DFT results

PBE+U predicts that Eu3AlBi3 (Cmce) has a magnetization M of 3.00 μ_B/atom.
PBEsol predicts that Ni2SeO (P4/mmm) has an average DOS within approximately ±0.2 eV of the Fermi level of 0.896 states/eV per atom, a mean Fermi speed of 4.507 10⁵ m/s, a near-EF spin polarization of -6.04 % and a largest atomic spin magnetic moment of 0.443 μB.
PBE predicts that disilver trioxide (Fdd2) (+2.4% uniaxial strain along [001]) has a cell parameter a of 10.53 angstrom, a lattice parameter b of 12.86 angstrom, a unit-cell edge length c of 3.943 angstrom, a density of 6.563 g cm⁻³, a mean NN distance of 2.002 angstrom and a shortest Ag–X distance (X in the first shell) of 1.981 angstrom. In the lab, Ag2O3 (Fdd2) shows a = 10.49, b = 12.869, c = 3.664 Å (diffraction, on the paper's own axes). In the lab, unstrained Ag2O3 (Fdd2) shows a density of 7.084 g/cm³.
PBE gives ScAu2FeO4 (P-3m1) (remark: not the ground state) an E_f of -1.47 eV/atom.
PBEsol gives cubic LaAlO3 (Pm-3m) (+2.4% biaxial strain in the (001) plane, other dimensions held) an energy relative to the unstrained structure of 17.04 meV atom⁻¹ and a mean in-plane stress (negative in compression) of 10.37 GPa.
PBEsol predicts that ZrTiCu2 (Amm2) (-1.6% biaxial strain in the (100) plane) has an average DOS within approximately ±0.2 eV of the Fermi level of 1.228 states/eV per atom, a mean Fermi speed of 1.832 10⁵ m/s, an energy relative to the unstrained structure of 5.380 meV atom⁻¹ and a mean in-plane stress (negative in compression) of -3.010 GPa.
PBEsol predicts that Ag2SeS (R-3m) has a cell parameter a of 3.729 angstrom, a unit-cell edge length c of 18.41 angstrom, a density of 7.340 g cm⁻³ and a mean NN distance of 2.622 angstrom.
r2SCAN predicts that In4AlPAs4 (Cm) (-1% biaxial strain in the (010) plane) has a volume per atom of 26.3 A^3/atom.
PBEsol gives Ca3P2As4I4 (P3m1) an average DOS within approximately ±0.4 eV of the Fermi level of 0.607 states/eV per atom.
PBE predicts that CuSnAl2S5 (P3m1) (at 8 GPa) has an average DOS within approximately ±0.2 eV of the Fermi level of 0.327 states/eV per atom.
PBEsol predicts that Pb4SnTe5 (C2/m) (+1% biaxial strain in the (100) plane, other dimensions held) (remark: doubtful) has a harmonic mean of the directional hole effective masses of 0.095 m_0.
PBE+D4 predicts that AuAl (R-3m) has an average DOS within approximately ±0.2 eV of the Fermi level of 0.358 states/eV per atom and a mean Fermi speed of 11.15 10⁵ m/s.
PBEsol+D3(BJ) predicts that Ga6PAs5 (P3m1) has a harmonic mean of the directional hole effective masses of 0.092 m_0.
LDA predicts that a 2D sheet of Nb4Te3SSe4 (+0.8% uniaxial strain along a shortest lattice vector) (remark: doubtful) has a work function φ of 5.18 eV.
optB88-vdW predicts that Sb3GaAs4 (P3m1) (at 1 GPa) has an average DOS within approximately ±0.2 eV of the Fermi level of 0.290 states/eV per atom.
PBEsol predicts that IrMoO5 (Pmma) has a lowest ω_opt(Γ) (< 0 if imaginary) of 91.43 cm^-1.